Calculated properties

Experiment gives HgTe (zinc blende, F-43m) a highest zone-centre phonon of 116 cm⁻¹ (film, 1.5 K, resonant Raman scattering). According to OFR2, coloradoite (HgTe) (remark: without LO-TO splitting) has a top zone-centre optical mode of 106 1/cm.